Calculated properties

1. Sr2Ta2O7 [Cmcm]: r2SCAN+rVV10 net magnetic moment 0.0 μB per atom
2. AgGa5Te8 [#111]: HSE06+D3 net magnetic moment 0.0 μB per atom
3. MgCdAs4 [F222], (131) surface: DFT-r2SCAN (remark: may be polar) surface energy 0.6 J/m²
4. 2H-MoTe2 [#194]: DFT-HSE06 calculated least direct gap 1.38 eV, calculated band gap with spin-orbit coupling 1.21 eV [experiment: smallest direct gap = 1.03 eV (room-temperature photoluminescence), band gap = 0.83 eV (2H hexagonal)]
5. AlB2-type ScZn2: DFT-r2SCAN shear modulus 59 GPa, Young's modulus 145 GPa
6. NiPd3AlSi3 [#146]: DFT-r2SCAN shear modulus 36 GPa, Young's modulus 101 GPa
7. Ni8Ge8Te7SeO48 [#149]: r2SCAN+U net magnetic moment 0.0 μB per atom
8. Rb2HgH4 [#11]: DFT-r2SCAN bulk modulus 8 GPa
9. Ti4Al2ON [P-3m1], (10-10) surface: DFT-r2SCAN surface energy 1.7 J/m²
10. AlTi15O32 [#119]: DFT-HSE06 (remark: the magnetic order is undecided) largest atomic moment 0.20 μB, magnetisation 0.02 T
11. Pb2PdSn3O12 [#65], (1 1 0) facet: r2SCAN+rVV10 surface energy 1.5 J/m²
12. BaCaLuSn2Se [#59]: r2SCAN+rVV10 shear modulus 29 GPa, Young's modulus 74 GPa
13. Fe3Pd [#223]: DFT-r2SCAN density 8.71 g/cm³, energy above competing phases 64 meV/atom, cohesive energy 4.53 eV/atom, states at Fermi level 0.60 per eV per atom
14. Ge2MoO6 [#12]: r2SCAN+rVV10 bulk modulus 255 GPa
15. CsCuZrS3 [#63]: DFT-r2SCAN shear modulus 29 GPa, Young's modulus 71 GPa
16. KPb2BiSe4 [R-3m]: DFT-r2SCAN bulk modulus 38 GPa